Simulation summary

With HSE12s, we obtain for a (0 1 0)-oriented surface of silver zinc fluoride Ag₃Zn₂F₈ in C2/m (9.6-Å-thick slab) a computed bandgap energy of 0.0 eV. Calculations on the cadmium zinc selenide CdZnSe₂ in Pmn2₁ with WC yield a conduction-band effective mass of 0.07 m_e. With DFT-r2SCAN, we obtain for intermetallic ScNbCo₂ in P4/mmm a total magnetic moment per atom of 0.5 μB/atom. Calculations on Sn incorporated on the Ta sublattice (11-fold site) in alpha-pentatantalum trisilicide in I4/mcm (5% Sn substitution) with DFT-HSE06 yield a density of states N(E) averaged over approximately EF ± 0.4 eV of 0.306 states/eV per atom. With DFT-r2SCAN, we obtain for neutral Ge on the Rh site (11-fold site) in zirconium rhodium germanide ZrRh₃Ge₂ in P6₃/mmc (36 atoms per supercell) an average outward relaxation of the first-neighbor shell around the defect of 0.014 Å and a maximum host-atom displacement Δr_max of 0.152 Å. Calculations on the (110) surface of Pt5Au in P4/mmm (9.9 Å film) with r²SCAN+SOC (remark: doubtful) yield a density of states N(E) averaged over approximately EF ± 0.2 eV of 1.286 states/eV per atom. With WC, we obtain for a (1 0 0)-oriented surface of intermetallic Ba₃Pd₂Ga₂ in Immm (8.7-Å-thick slab) (remark: doubtful: it includes the strain energy of another functional's geometry) a surface energy γ of 0.8 J/m². Calculations on Sc3TiPd4 in Fmmm with DFT-PBEsol yield a density of states N(E) averaged over approximately EF ± 0.4 eV of 0.964 states/eV per atom. Calculations on In incorporated on the Al sublattice in C15 terbium dialuminide (on 1 of 16 sublattice sites) with DFT-PBEsol yield a unit-cell parameter a of 7.813 Å, a ⟨d⟩ from the doped site to its 6 NNs of 2.820 Å and a volumetric strain based on volume per atom of 1.462 %. Calculations on the (110) surface of La2NiSn4 in Amm2 (6.4 Å film) with DFT-PBEsol yield a density of states N(E) averaged over approximately EF ± 0.2 eV of 0.452 states/eV per atom. With MACE-MPA-0 (machine-learned potential), we obtain for intermetallic Pt₂Au₂Cu₃ in P1̄ a K0 of 159 GPa. With DFT-HSE06, we obtain for the (11-20) surface of HgGeS in P3m1 (8.9 Å film) (remark: doubtful: it includes the strain energy of another functional's geometry) a surface energy γ of 0.2 J/m². With WC, we obtain for intermetallic NbNiAl₂ in P4/mmm a density of states N(E) averaged over approximately EF ± 0.4 eV of 0.414 states/eV per atom. Calculations on a neutral H interstitial in USiS in P4/nmm (24-atom cell, from the pure elements) with BEEF-vdW (remark: doubtful: it includes the strain energy of another functional's geometry) yield an E_form of 0.3 eV. Calculations on the (100) surface of BeZn4Se3Te2 in Imm2 (4.0 Å film) with DFT (LDA) yield a computed smallest direct gap of 1.944 eV. With DFT-HSE06, we obtain for the scandium iridium cobalt boride ScIrCoB₂ in I4̄m2 a density of states N(E) averaged over approximately EF ± 0.4 eV of 0.305 states/eV per atom. With DFT-HSE06, we obtain for a (1 0 0)-oriented surface of hafnium zirconium carbide Hf₄ZrC₅ in I4/m (14.6-Å-thick slab) (remark: doubtful: it includes the strain energy of another functional's geometry) a surface energy γ of 2.6 J/m². With DFT-PBEsol, we obtain for Pd incorporated on the Co sublattice in cobalt zinc germanide Co₂ZnGe in P4/mmm (on 1 of 16 sublattice sites) a spin polarization near EF of 0.69 %, a total spin moment ms of the cell of 0.268 μ_B and a maximum spin magnetic moment on a single atom of 0.198 μ_B. Calculations on Pb incorporated on the In sublattice (next to 1 In and 3 S) in GaIn₃SeS₃ in Pm (on 1 of 12 sublattice sites) with optB88-vdW yield a computed largest spacing between adjacent energy levels near the Fermi level of 0.823 eV and a computed highest occupied to lowest unoccupied eigenvalue gap of 0.000 eV. With PET-OMat-S (machine-learned potential), we obtain for intermetallic Mn₈FeCoPt₆ in Fmmm (remark: not the ground state) a Voigt–Reuss–Hill shear modulus of 53.60 GPa, a VRH Young's modulus of 138.1 GPa, a highest Γ-point phonon frequency of the simulation cell of 261.2 cm-1, an energy of mixing ΔE_mix (reference states: Mn₄FePt₃ and Mn₄CoPt₃, both in space group Pmmm) of 1.872 meV per atom, a Poisson's ratio (Hill) of 0.289 and a longitudinal wave velocity of the polycrystalline aggregate of 3.804 km s⁻¹. Calculations on Ag incorporated on the Cu sublattice (5-fold site) in mcbirneyite (copper(II) orthovanadate) (on 1 of 6 sublattice sites) with GW (G0W0 from r²SCAN) (remark: doubtful) yield a computed largest spacing between adjacent energy levels near the Fermi level of 1.378 eV. Experiment gives undoped Cu3V2O8 (P-1) a band gap of 2.18 eV (powder, diffuse reflectance). Calculations on a neutral Ga self-interstitial in indium gallium aluminum phosphide InGa₂Al₃P₆ in P4̄m2 (24 atoms per supercell, pure elements as reference) with DFT-PBEsol (remark: doubtful: the cell isn't fully relaxed) yield an E_form of 2.8 eV. Calculations on Al incorporated on the Zn sublattice (next to 4 Ca and 4 Sr) in intermetallic SrCa₃Zn₂ in P4mm (on 1 of 8 sublattice sites) with OFR2 (remark: doubtful: it includes the strain energy of another functional's geometry) yield a substitution energy of 0.1 eV. Calculations on a neutral missing Al atom (site 1 of 2) in indium aluminum nitride In₂AlN₃ in R3 (24 atoms per supercell) with TPSSh (remark: doubtful) yield a computed largest spacing between adjacent energy levels near the Fermi level of 0.593 eV and a computed highest occupied to lowest unoccupied eigenvalue gap of 0.593 eV.